Calculations on Ba4AsBr5 (space group No. 71) with SOGGA yield a ΔEf of -2.0 eV atom⁻¹. Calculations on LaNi4Al2 (space group No. 139) with PBEsol yield a DOS near EF (about ±0.2 eV) of 0.613 states/eV per atom. Calculations on RbLiIrCl6 (space group No. 149) (lattice parameters set to CsLiIrCl6 values) with LDA yield a magnetic moment of 0.1 μB/atom. With PBEsol, we obtain for MnNiSe2O8 (space group No. 164) (remark: not the ground state; without LO-TO splitting) a highest optical phonon frequency at Γ of 934 cm⁻¹. Calculations on TiMn2Fe5 (space group I4/mmm) (+1.5% biaxial strain in the (001) plane) with PBEsol (remark: doubtful: it relaxed to a cell whose proportions differ from the given one's by over 8%) yield a magnetic moment of 0.6 μB/atom. Calculations on RaAs2O6 (space group No. 162) (+2.4% [1-100] uniaxial strain) with SOGGA yield a strain-induced change in total energy of 4.145 meV/atom and a uniaxial stress σ (positive in tension) of 4.125 GPa. With HSE06, we obtain for RhSbSe4 (space group No. 12) (remark: doubtful: the gap is so narrow that the bands may be inverted) a hole conductivity effective mass (directional harmonic mean) of 0.211 m_0. With SOGGA, we obtain for Ti3NbC2N2 (space group R-3m) (at 12 GPa) a DOS near EF (about ±0.2 eV) of 0.340 states/eV per atom. With GAM, we obtain for Ba4Zr3O10 (space group No. 139) (pressurized to 4 GPa) (remark: doubtful) a hole conductivity effective mass (directional harmonic mean) of 1.652 m_0. Calculations on Ru5CoNi2 (space group No. 139) (pressurized to 8 GPa) with PBEsol yield a magnetic moment of 0.2 μB/atom. Calculations on Hf3VO8 (space group No. 166) with r²SCAN yield a calculated bandgap of 0.0 eV. With rVV10, we obtain for TeSe2 (space group C2) a ΔEf of 0.0 eV atom⁻¹. Calculations on Hf3Co4Ga (space group No. 123) with PBEsol yield a DOS near EF (about ±0.2 eV) of 0.836 states/eV per atom, a degree of spin polarisation around EF of 1.96 % and a maximum atom-resolved spin moment of 0.422 μB. With PBEsol, we obtain for Ag5PO4F2 (space group Amm2) a ΔEf of -1.0 eV atom⁻¹. Calculations on Sc2Rh4Ag2B (space group No. 139) with MACE-MPA-0 (machine-learned potential) yield a lowest zone-centre optic mode frequency (negative when imaginary) of 64.85 cm⁻¹. With rMS-RPBEl, we obtain for Ti2WMoS8 (space group No. 25) (remark: doubtful: it includes the strain energy of another functional's geometry) a ΔEf of -0.9 eV atom⁻¹. With HSE06, we obtain for In6WO12 (space group No. 148) a mean atomic volume of 12 Å3/atom. In experiments on it, the volume is 12.19 Å³/atom (diffraction). Calculations on D019 MoCo3 (space group No. 194) (-3% [1-100] uniaxial strain) with PBEsol yield a mean atomic volume of 11 Å3/atom. Experiment gives unstrained MoCo3 (P63/mmc) a volume of 11.69 Å³/atom (diffraction). Calculations on MgLa2CoAg (space group P4/mmm) with mBEEF yield a mean atomic volume of 26 Å3/atom. With HSE06+D3(BJ), we obtain for YCuP2S6 (space group P-31c) a calculated bandgap of 2.4 eV. With MACE-MPA-0 (machine-learned potential), we obtain for Pd4Cu3Ge (space group No. 139) (biaxial ε∥ = +2.4%, (001) plane) a strain-induced change in total energy of 2.962 meV/atom and an average in-plane stress (tensile positive) of 1.831 GPa. Calculations on Ti2Nb3Cu5 (space group No. 123) with HSE06 yield a DOS near EF (about ±0.2 eV) of 0.781 states/eV per atom. Calculations on TiCoGe (space group No. 194) with HSE06 yield a lowest zone-centre optic mode frequency (negative when imaginary) of 133.0 cm⁻¹. Calculations on Ni2CoAl4 (space group P4/mmm) with r²SCAN+rVV10 yield a magnetic moment of 0.2 μB/atom. Calculations on MgSnSi2O6 (space group R-3) (R3 order with 75% unlike pairs) with rev-vdW-DF2 yield an electron band mass of 1.16 m_0. Calculations on Ba3FeSn2O9 (space group No. 164) (pressurized to 2.5 GPa) with AM05 yield a DOS near EF (about ±0.4 eV) of 0.160 states/eV per atom, a degree of spin polarisation around EF of 12.08 % and a maximum atom-resolved spin moment of 3.157 μB. Calculations on Ga2B2P3Sb (space group R3m) (+3% biaxial strain in the (0001) plane) with MACE-MPA-0 (machine-learned potential) yield a strain-induced change in total energy of 20.12 meV/atom and an average in-plane stress (tensile positive) of 5.744 GPa. With PET-OMat-S (machine-learned potential), we obtain for Ag2B2SSe3 (space group No. 5) (C2 configuration, 33% heteroatomic pairs) a bulk modulus of 76 GPa. Calculations on CaSO (space group No. 44) with HSE06 yield a calculated smallest direct gap of 3.234 eV. With HSE06+D3, we obtain for C3H5N9 (space group No. 2) (biaxial ε∥ = +2%, (001) plane) a lattice constant a of 4.986 Å, a b lattice parameter of 5.998 Å, a cell parameter along the c axis of 11.89 Å, a ρ of 1.623 g/cm^3, an avg. NN distance rNN of 1.185 Å and a shortest center-to-vertex distance in the N coordination polyhedron of 1.016 Å. Calculations on Hf3VCo4 (space group No. 123) (biaxial ε∥ = -2%, (001) plane) with r²SCAN (remark: doubtful) yield a strain-induced change in total energy of 10.77 meV/atom and an average in-plane stress (tensile positive) of -5.943 GPa. With r²SCAN, we obtain for U3O8 (space group No. 65) (starting from the C222 structure) a ΔEf of -3.4 eV atom⁻¹. Experimentally, U3O8 (α, orthorhombic, Amm2) has a formation enthalpy of -853.5 kcal/mol.